Calculated properties

Calculations on IrMo (No. 123) with PBEsol+DMFT yield a maximum dynamically screened moment of a d shell in the paramagnetic state of 0.000 Bohr magnetons, an instantaneous d-shell moment (maximum over sites) of 1.752 Bohr magnetons and an effective mass enhancement of 1.069.

Calculations on SrHN (I4mm) with SCAN yield a volume of 14.3 A^3/atom.

With r2SCAN+D3(BJ)+SOC, we obtain for AlNaSe4Si (No. 82) a m_e* of 0.65 m_e.

Calculations on ordered In0.75Al0.25Bi (No. 160) with r2SCAN+SOC yield an electronic density of states near the Fermi level (within about 0.2 eV) of 0.079 states/eV per atom.

With hybrid DFT (HSE06), we obtain for Br5InK2 (No. 5) a lattice parameter a of 14.19 Å, a cell length b of 6.738 Å, a lattice parameter c of 8.457 Å, a theoretical density of 2.947 g cm⁻³, a mean nearest-neighbour distance of 2.796 Å and a β (conventional cell) of 124.4 °.

Calculations on InPtRh2 (No. 123) with DFT (r2SCAN) yield an in-plane ρ_0 × λ (⊥ c) of 8.977 10⁻¹⁶ Ω m² and a product of resistivity and electron mean free path along the c direction of 8.233 10⁻¹⁶ Ω m².

Calculations on lutetium orthosilicate (Lu2SiO5) (No. 15) with SevenNet-l3i5 (machine-learned potential) yield a ΔE_f of -3.22 eV per atom.

With hybrid DFT (HSE06), we obtain for CsAuCuTe2 (Cmme) (remark: doubtful: it relaxed to a cell whose proportions differ from the given one's by over 8%) a bulk modulus K of 10 GPa.

Calculations on CdO6Sn2Zn (No. 146) with r2SCAN+D3(BJ) yield a directionally averaged hole effective mass (harmonic mean) of 2.101 m_e, a maximum zone-centre phonon frequency ω_max of the modelled cell of 716.7 cm-1 and an enthalpy of mixing ΔH_mix from the R3c end members ZnSnO3 and CdSnO3 of 15.76 meV per atom.

Calculations on Ta2W4Mo (R-3m) with PBEsol+DMFT yield a calculated band gap E_g of 0.00 eV.

Calculations on AgI4In (No. 82) with MACE-MPA-0 (machine-learned potential) yield a bulk modulus K of 5 GPa.

With r2SCAN+rVV10, we obtain for zirconium(IV) telluride (ZrTe2) (No. 166) (under uniaxial strain of -2.4% in the [11-20] direction) an electronic density of states near the Fermi level (within about 0.2 eV) of 0.241 states/eV per atom and an average Fermi velocity of 4.737 10⁵ m/s.

Calculations on ordered PbS0.2Te0.8 (No. 166) with DFT-PBEsol yield a ΔE_f of -0.40 eV per atom.

Calculations on KBa2PO (P4/mmm) with MACE-MPA-0 (machine-learned potential) yield a G_VRH of 24.31 GPa, a Hill Young's modulus E_H of 61.68 GPa, a C11 of 86.44 GPa, a C12 of 31.35 GPa, a C13 of 16.92 GPa and a C33 of 97.08 GPa.

Calculations on CdZn2HgSe3Te (Cm) with WC yield a volume of 27.5 A^3/atom.

With DFT (r2SCAN), we obtain for Al2Co (No. 225) a lowest optical-branch frequency at the BZ center (negative for an imaginary mode) of 278.7 cm-1.

With HSE06+D3, we obtain for AsCa2PS6 (No. 146) ((0001) plane strained biaxially by +1%, remaining dimensions unchanged) (remark: without LO-TO splitting) a highest-frequency Γ mode without LO–TO splitting of 582 cm-1.

With DFT-PBEsol, we obtain for Hg4SSe4Zn (No. 160) (using the Cd4ZnSSe4 cell parameters) (remark: without LO-TO splitting) a highest-frequency Γ mode without LO–TO splitting of 267 cm-1.

With mBEEF, we obtain for CoPtSi2 (No. 4) a calculated band gap E_g of 0.00 eV.

Calculations on stibnite antimony(III) sulfide (No. 62) with r2SCAN+D4 (remark: doubtful: it includes the strain energy of another functional's geometry) yield a ΔE_f of -0.37 eV per atom. In the lab, it shows a formation enthalpy of -36 kcal/mol (298 K).

Calculations on Al2CaNi3 (No. 191) (at p = 4 GPa) with DFT-PBEsol (remark: without LO-TO splitting) yield a highest-frequency Γ mode without LO–TO splitting of 417 cm-1.

With hybrid DFT (HSE06), we obtain for cubic tungsten monocarbide (using the TiC cell parameters) (remark: doubtful) an average Fermi velocity of 8.721 10⁵ m/s.

Calculations on PPdZn (No. 216) with vdW-DF-cx yield a ΔE_f of -0.24 eV per atom.

Calculations on Ga3I3SeTe2Zn3 (No. 157) with r2SCAN+rVV10 yield a calculated lowest direct band-gap energy E_dir of 1.503 eV.

With DFT (r2SCAN), we obtain for Cu4KNb2S8Tl (No. 6) (remark: without LO-TO splitting) a highest-frequency Γ mode without LO–TO splitting of 445 cm-1.

With DFT-PBEsol, we obtain for ordered Sc0.5In0.5N (No. 160) (under uniaxial strain of +0.75% in the [0001] direction) a volume of 14.8 A^3/atom.

Calculations on HfS5SeZr2 (No. 156) with rVV10 yield a volume of 23.4 A^3/atom.

Calculations on As2C2HfTi3 (No. 156) with MACE-MPA-0 (machine-learned potential) yield a lowest optical-branch frequency at the BZ center (negative for an imaginary mode) of 88.12 cm-1.

With r2SCAN+D3(BJ), we obtain for 2H-NbSe2 (P63/mmc) a volume of 22.3 A^3/atom. As measured, it has a volume of 21.44 Å³/atom (diffraction).

Calculations on WAlO4 (C2/m) (+2% biaxial strain in the (001) plane, other dimensions held) with hybrid DFT (HSE06) yield a mean nearest-neighbour distance of 1.923 Å, a d_min(O–first shell) of 1.915 Å and a maximum distance from O to its first-shell neighbors of 2.045 Å.

Calculations on HfS2Se2Ti (No. 12) with optB88-vdW yield a volume of 22.3 A^3/atom.

With hybrid DFT (HSE06), we obtain for AlMnNiRu (No. 216) an electronic density of states near the Fermi level (within about 0.2 eV) of 0.350 states/eV per atom, a spin polarization near E_F of 26.37 % and a largest atomic spin magnetic moment of 3.986 Bohr magnetons.